r2SCAN gives Nb2O9Sr3Zn (P-3m1, #164) a volume of 13 Å³ per atom.

r2SCAN gives IrPRh (P4_2/mmc, #131) a volume of 14 Å³ per atom.

r2SCAN+rVV10 predicts that As3Ba3NbO (Pnma, #62) has a volume of 32 Å³ per atom.

In the lab, B2Lu (P6/mmm) shows a volume of 11.26 Å³/atom (diffraction). r2SCAN gives AlB2-type B2Lu (P6/mmm, #191) a volume of 11 Å³ per atom.

r2SCAN+rVV10 predicts that BeO6V2 (C2, #5) has a volume of 18 Å³ per atom.

Measurements on IKO3 (P1) find a volume of 17.76 Å³/atom (diffraction). r2SCAN predicts that IKO3 (P1, #1) has a volume of 18 Å³ per atom.

HSE06 predicts that F8Hg2LiTa (P-1, #2) has a volume of 19 Å³ per atom.

r2SCAN+rVV10 predicts that H2IKS (Pmma, #51) has a volume of 29 Å³ per atom.